Simulation summary

formula	symmetry	case	method	result	observed
Ti2TaNbSi2Ge2	Pmm2	2 + 2 superlattice	LDA	theoretical energy gap 0.00 eV	-
ThGeTe	I4/mmm	-	PBEsol	elastic stiffness c33 123.6 GPa; elastic stiffness c44 53.98 GPa; largest normal-mode wavenumber at the simulation cell's Brillouin-zone center 188.4 cm^-1; Poisson's ratio (Voigt–Reuss–Hill average) 0.261; polycrystalline P-wave velocity 4.040 km s⁻¹; transverse sound velocity v<sub>t</sub> of the polycrystalline aggregate 2.296 km s⁻¹	-
hcp Al	P63/mmc	-	EAM (force field)	volume 17.1 Å3/atom	Al (Fm-3m): volume = 16.41 Å³/atom (diffraction)
WSeTe	-	sheet, two layers, turned 180°, Te over Se	HSE06@PBE	theoretical E<sub>g</sub>^dir 1.436 eV	-
MoSe<sub>2</sub> (molybdenum diselenide)	-	isolated sheet, bilayer, 180° twist, Se on top of Se	PBE+D3(BJ)	theoretical E<sub>g</sub>^dir 1.552 eV	-
orthorhombic silicon disulfide	Ibam	-	LDA	volume 22.5 Å3/atom	volume = 24.65 Å³/atom (diffraction)
L12 Fe3Pt	Pm-3m	-	PBEsol	formation energy from the elements -0.04 eV/atom	-
MoWSi<sub>4</sub> (molybdenum tungsten silicide)	Pmmn	SL with (m, n) = (2, 2)	PBE	volume 13.6 Å3/atom	-
Pb<sub>2</sub>ZrRuO<sub>6</sub> (lead zirconium ruthenium oxide)	R3m	-	r2SCAN	total magnetic moment per atom 0.20 Bohr magnetons per atom	-
K<sub>2</sub>TeCl<sub>6</sub> (potassium hexachlorotellurate)	Fm-3m	-	PET-OMat-S (machine-learned potential)	volume 31.1 Å3/atom	volume = 28.96 Å³/atom (diffraction)
CuAu-ordered InGaSb2	P-4m2	1 + 1 superlattice	r2SCAN	bulk modulus K 43 GPa	-
SbAsS<sub>2</sub>I<sub>2</sub>	Pmc2<sub>1</sub>	SL with (m, n) = (4, 4)	PBE+D3(BJ)	mean interatomic distance between arsenic and its 3 nearest neighbouring atoms 2.471 Å	-